First-principles data

formula & symmetry & system & functional & V/N [Å3/atom] & experiment \\
\hline
CsCl-type RuAl & - & (110)-plane biaxial strain: -0.8% & MACE-MPA-0 (machine-learned potential) & 13 & unstrained RuAl (Pm-3m): volume 13.39 Å³/atom (diffraction) \\
BaTeWO6 & P3 & - & HSE06 hybrid DFT & 17 & - \\